DFT results

crystal & space group & case & theory & atomic volume [Å3/atom] & lab value \\
\hline
wurtzite zinc(II) oxide & #186 & +1% [11$\bar{2}$0] uniaxial strain & Tersoff (force field) & 11.8 & unstrained ZnO (P63mc): volume = 11.90 Å³/atom (293 K, diffraction) \\
In5Cl9 & R-3c & -1.2% biaxial strain in the (0001) plane & PBEsol & 26.4 & unstrained In5Cl9 (R-3c): volume = 28.01 Å³/atom (diffraction) \\
AsSb$_{3}$Se$_{2}$Te$_{4}$ & #160 & - & MACE-MPA-0+D3(BJ) (machine-learned potential) & 28.3 & - \\
zinc-blende InP & F-43m & - & r2SCAN & 25.8 & volume = 25.27 Å³/atom (diffraction) \\
W$_{4}$BS & #119 & - & PET-MAD-S 1.6 (machine-learned potential) & 14.1 & - \\
Si$_{4}$CGe$_{3}$ & #6 & +3.6% [001] uniaxial strain & PET-MAD-S 1.6 (machine-learned potential) & 18.9 & - \\
ordered ZnS$_{0.5}$Se$_{0.5}$ & #160 & - & PBEsol+D3(BJ) & 20.8 & - \\
ordered Hf$_{0.25}$Zr$_{0.75}$N & #12 & -2.4% [100] uniaxial strain & PET-OMat-S (machine-learned potential) & 11.9 & - \\
ordered Mg$_{0.5}$Zn$_{0.5}$Se & #156 & +2.25% [11$\bar{2}$0] uniaxial strain & r2SCAN & 24.7 & - \\
Cs$_{2}$LiYF$_{6}$ & #225 & - & LDA & 15.6 & - \\
beta-quartz silicon dioxide & - & +0.75% [1$\bar{1}$00] uniaxial strain & r2SCAN+D3(BJ) & 13.6 & unstrained SiO2 (P6222): volume = 13.23 Å³/atom (diffraction) \\
ordered Ba$_{0.5}$Sr$_{0.5}$PtO$_{3}$ & #187 & - & MACE-MPA-0 (machine-learned potential) & 15.4 & - \\
In2GaAlS6 & P-6m2 & at 1 GPa & PBEsol & 20.4 & - \\
YSc$_{2}$Al$_{3}$N$_{6}$ & #8 & - & PET-OMat-S+D3(BJ) (machine-learned potential) & 10.5 & - \\
La$_{5}$NiSb$_{3}$O$_{16}$ & #2 & - & PBE+U & 13.9 & - \\
MgAgPO$_{4}$ & #63 & - & PBEsol & 11.1 & - \\